compound & space group & case & functional & remark & result & observed \\
\hline
hexagonal Li$_2$AgP (0001) & P6$_3$/mmc & 7.7 Å thin film & PW91 & - & CBM depth below vacuum 2.02 eV & - \\
roquesite (CuInS$_2$) & - & (110) surface plane, 3.9 Å thin film & PBE & - & CBM depth below vacuum 4.05 eV & CuInS2 (chalcopyrite, I-42d): electron affinity 4.04 eV \\
monoclinic TiHf$_2$NbC$_4$ & C2/m & - & PET-MAD-S 1.6 (machine-learned potential) & - & incompressibility 242 GPa & - \\
matlockite-type BaFCl (100) & P4/nmm & 8.7 Å thin film & PBEsol & - & CBM depth below vacuum 1.15 eV & - \\
HfZrS$_4$ & - & neutral Hf antisite on the Zr site (Hf$_\text{Zr}$) in a sheet, 36-atom simulation cell & PBEsol & - & ionisation energy 6.33 eV & - \\
CuAl2-type Ta$_2$Ni (101) & - & 9.4 Å thin film & LDA & - & DOS near E$_F$ (about ±0.2 eV) 1.056 states/eV per atom & - \\
monoclinic WGeSi (100) & C2/m & 4.1 Å thin film & revPBE & doubtful: it includes the strain energy of another functional's geometry & surface energy per unit area 1.57 J/m² & - \\
monoclinic Cd$_3$S$_2$Se & Cm & Te substitutional on Se (Te$_\text{Se}$) (site 1 of 2), on 1 of 6 sublattice sites & PBE & doubtful: it includes the strain energy of another functional's geometry & substitution energy 0.52 eV & - \\
cubic In$_4$P$_3$Sb & P-43m & - & r2SCAN & - & lattice constant a 6.068 Å; theoretical density 5.009 g/cc; average nearest-neighbor distance 2.609 Å; P–neighbour distance averaged over the 4 closest atoms 2.589 Å & - \\
ZrTiGe2Si2 & C2 & (100) surface, 6.6 Å film & MACE-MPA-0 (machine-learned potential) & - & surface energy per unit area 1.46 J/m² & - \\
cubic MgCu$_4$Sn & F-43m & neutral Sn vacancy defect (v$_\text{Sn}$), 24-atom simulation cell & AM05 & - & DOS near E$_F$ (about ±0.4 eV) 0.324 states/eV per atom & - \\
Sn3Ge5 & R3 & - & r2SCAN & - & computed energy gap 0.00 eV & - \\
trigonal WMoN$_2$ & P3m1 & - & r2SCAN & - & lattice constant a 2.848 Å; unit cell dimension c 23.02 Å & - \\
VGe3 & Pm-3n & Si substituting for Ge, 1 in 24 & PBE & - & lattice constant a 5.082 Å; doped-site bond distance d$_{avg}$, averaged over the 14 nearest neighbours 2.924 Å; change in cell volume per atom -0.702 % & - \\
Ti & - & (001)-oriented film, ca. 12 Å thick, outermost titanium exchanged for iron & r2SCAN & - & WF 3.92 eV & - \\
Si$_2$CO$_2$ & - & two-dimensional structure & PBE+D3(BJ) & - & CBM depth below vacuum 4.69 eV & - \\
rhombohedral ScCdInO$_4$ & R3m & Ge substitutional on In (Ge$_\text{In}$), on 1 of 4 sublattice sites & LDA & - & lattice constant a 3.382 Å; unit cell dimension c 27.50 Å; doped-site bond distance d$_{avg}$, averaged over the 6 nearest neighbours 1.983 Å; change in cell volume per atom -1.706 % & - \\
Bi4SSeTe4 & C2/m & sheet, 2 layers & PBE+D3(BJ) & - & cleavage energy E$_{cl}$ 0.43 J/m² & - \\
SnSi2CGe2 & P3m1 & As substituting for Ge (3-fold site), under -2% of biaxial strain in the (0001) plane (on the ordered crystal's own axes), 1 in 8 & r2SCAN & - & substitution energy 0.38 eV & - \\
alpha-quartz SiO$_2$ & - & - & rSCAN & - & computed largest gap near E$_F$ 6.273 eV; computed energy gap between occupied and unoccupied states 6.273 eV & band gap 9.0 eV (quartz, approximate) \\
hexagonal Li$_2$CuP & P6$_3$/mmc & - & r2SCAN & - & DOS near E$_F$ (about ±0.4 eV) 0.073 states/eV per atom & - \\
trigonal Ge$_3$Si & P3m1 & neutral Si vacancy defect (v$_\text{Si}$) (site 1 of 3), Si-rich case, periodic cell with 36 atoms & PBE & doubtful & energy of formation 2.33 eV & - \\
orthorhombic SrBiO$_2$I & Cmcm & - & r2SCAN & - & cell volume per atom 23.3 Å³/atom & volume 22.80 Å³/atom (diffraction) \\
orthorhombic SnGeSe$_2$ & Pmc2$_1$ & two-dimensional structure, number of layers: 1 & HSE06@PBE & doubtful & CBM depth below vacuum 3.10 eV & - \\